First-principles data

When RbCrVCl6 (space group P-31c) (+1% (0001) biaxial strain) is calculated with DFT-r2SCAN, the maximum local spin moment is 3.122 μB, the strain energy Es is 0.846 meV atom⁻¹ and the average in-plane stress (tensile positive) is 0.542 GPa.
When InSnCrCl6 (space group P3) ([1-100]–[11-20] shear strain: +1.5%) is calculated with rVV10, the maximum local spin moment is 2.705 μB, the strain energy Es is 0.217 meV atom⁻¹ and the tangential stress is 0.183 GPa.
When VInSbF6 (space group P3) (ferromagnetic alignment) is calculated with DFT-HSE06, the maximum local spin moment is 2.693 μB.
Measurements on Ba2MnMoO6 (Fm-3m) find an ordered moment of 3.87 μB (for Mn, 1.5 K, neutron powder diffraction). We ran DFT-HSE06 on Ba2MnMoO6 (space group Fm-3m) and found that its maximum local spin moment is 4.445 μB.